First-principles data

monoclinic LaPtGe3 (space group P2/m, no. 10), Al_Ge (site 2 of 3), doped with 8.33% aluminum
functional: HSE06 hybrid DFT
DOS within ~0.4 eV of EF: 0.272 states/eV per atom

cubic BaPdIn(110) slab (space group P213, no. 198), t_film = 10.1 Å
functional: r2SCAN meta-GGA
surface energy σ: 0.61 J/m²

orthorhombic Ba2Pt3PdGa4 (space group C222, no. 21), neutral Pd_Ga (site 1 of 3), vs. pure elements, 30 atoms/cell
functional: WC
remark: doubtful: it includes the strain energy of another functional's geometry
E_f: 0.66 eV

monoclinic H2MnAsO5 (space group C2/c, no. 15), neutral Va_O (next to 1 As and 1 Mn), supercell of 36 atoms
functional: DFT-LDA
remark: not the ground state
net spin magnetic moment per cell: 16 μB
largest on-site spin moment: 3.590 μB

AgCu2Al (space group P4mm), (110) surface, 4.3 Å film
functional: r2SCAN meta-GGA
remark: doubtful: the cells may differ in a second way, such as a distortion that only some of them made, so their differences needn't come from the stated change
surface energy σ: 1.24 J/m²

cubic barium zirconium oxide, Mg_Ba, 1/8 substitution
functional: DFT (PBEsol)
ΔE_sub: 2.47 eV

monoclinic La2CrO6 (space group C2/c, no. 15), S_O (site 3 of 3), 1/24 substitution
functional: AM05
computed largest Eg near the Fermi energy: 1.796 eV
computed E_LUMO − E_HOMO: 1.796 eV
experimental value: undoped La2CrO6 (C2/c): band gap = 2.39 eV (powder, diffuse reflectance absorption edge)

monoclinic SrMg2I6 (space group C2/m, no. 12)
functional: HSE06+D3
volume per atom: 39.6 A^3/atom

orthorhombic silicon diphosphide (space group Pnma, no. 62), 2D sheet, 1L
functional: r2SCAN+D3(BJ)
hole effective mass (harmonic mean over directions): 1.724 m₀

rhombohedral LiBaSr3B3N6 (space group R-3m, no. 166)
functional: DFT (PBEsol)
volume per atom: 14.9 A^3/atom

Ni2H (space group P-3m1), neutral Ni vacancy, 27-atom cell
functional: DFT (PBEsol)
remark: doubtful
net spin magnetic moment per cell: 2.559 μB

tetragonal ordered Cd0.25Hg0.5Zn0.25Te (space group P-42m, no. 111), Mg_Zn, 1/4 substitution
functional: r2SCAN+D4
computed largest Eg near the Fermi energy: 0.498 eV
computed E_LUMO − E_HOMO: 0.498 eV